First-principles data

Cu$_{2}$Pt$_{2}$AsPS$_{4}$ (space group Cm)
functional: hybrid DFT (HSE06)
remark: doubtful
theoretical direct band gap: 1.326 eV

GaRh$_{2}$BaP (space group Fmm2)
functional: DFT (r2SCAN)
V/N: 20.7 Å3/atom

Zr3SnO8 (space group Immm)
functional: DFT (LDA)
V/N: 12.2 Å3/atom

Pd$_{2}$Al (space group I4/mmm)
functional: DFT-PBEsol
remark: without LO-TO splitting
highest optical phonon frequency at Γ: 315 1/cm

Al$_{2}$RhRu$_{3}$Ti$_{2}$ (space group P4/mmm)
functional: DFT-PBEsol
V/N: 13.7 Å3/atom

In$_{2}$ScYN$_{4}$ (space group Cmmm)
functional: DFT-PBEsol
softest optical mode frequency at q = 0 (negative if unstable): 113.5 1/cm

RuW (space group P-1)
functional: HSE12s
density of states within about 0.4 eV of the Fermi energy: 0.573 states/eV per atom

Ga$_{2}$Al$_{2}$SrBaO$_{8}$ (space group P-3), ε$_{biax}$ = +0.5% in the (0001) plane
functional: WC
theoretical direct band gap: 3.437 eV

GaSrB$_{2}$O$_{6}$ (space group R-3), ε$_{biax}$ = -1% in the (0001) plane
functional: hybrid DFT (HSE06)
density of states within about 0.2 eV of the Fermi energy: 0.536 states/eV per atom
energy difference ΔE with respect to the unstrained lattice: 1.384 meV per atom
average in-plane normal stress (+ tensile, − compressive): -2.130 GPa

PtHfBa$_{2}$O$_{6}$ (space group Fm-3m)
functional: mBJ
remark: doubtful
electron band mass: 0.48 m0

orthorhombic CuGeO3 (space group Pmma)
functional: HSE06+D3(BJ)
remark: not the ground state; without LO-TO splitting
highest optical phonon frequency at Γ: 900 1/cm
measured: highest zone-centre phonon = 879 cm⁻¹ (Raman scattering)

Ga$_{2}$Sb$_{2}$S$_{3}$Te$_{3}$ (space group R-3m)
functional: r2SCAN+D3(BJ)
density: 5.802 g/cm³
mean NN distance: 2.729 Å
lattice parameter along the a axis: 3.839 Å
cell length c: 57.97 Å
average of the 6 shortest interatomic distances from the Ga site: 2.597 Å

Si3Ge (space group C2/m)
functional: DFT-PBEsol
softest optical mode frequency at q = 0 (negative if unstable): 79.62 1/cm

WMo$_{2}$B$_{6}$ (space group R-3m)
functional: rSCAN
V/N: 8.8 Å3/atom

Al$_{2}$InSc$_{2}$N$_{5}$ (space group R-3m)
functional: DFT (r2SCAN)
remark: without LO-TO splitting
highest optical phonon frequency at Γ: 735 1/cm

PtSn$_{2}$S$_{3}$Se$_{3}$ (space group Cm)
functional: rVV10
remark: doubtful
electron band mass: 0.58 m0

ZnBe$_{4}$Se$_{5}$ (space group R3m)
functional: DFT-PBEsol
bulk modulus B$_{0}$: 76 GPa

PTe (space group I4/mmm)
functional: hybrid DFT (HSE06)
theoretical band-gap energy: 0.00 eV

Mg2Zn3S4Se (space group Imm2)
functional: DD-r2SCANH
theoretical direct band gap: 4.133 eV

FeAs2O (space group Pmc21)
functional: r2SCAN+rVV10
electron band mass: 0.51 m0

RhLiRb$_{2}$Br$_{6}$ (space group P-3m1)
functional: DFT (r2SCAN)
softest optical mode frequency at q = 0 (negative if unstable): 27.50 1/cm
average ε$_{∞}$: 3.426
long-wavelength refractive index n$_{∞}$ averaged over polarisation directions: 1.851

Ag$_{2}$RbH$_{3}$ (space group Immm), lattice fixed to that of RbNa$_{2}$H$_{3}$
functional: DFT (r2SCAN)
mean NN distance: 2.171 Å
average of the 5 shortest interatomic distances from the Ag site: 2.318 Å

RuBaAs (space group P4/nmm), ε$_{biax}$ = -2% in the (001) plane
functional: DFT (r2SCAN)
lattice strain Δd/d$_{0}$ of the (001) planes: 1.571 %

Ta2Mo3Ni (space group R-3m)
functional: DFT (LDA)
remark: doubtful: it includes the strain energy of another functional's geometry
E$_{form}$: 0.01 eV/atom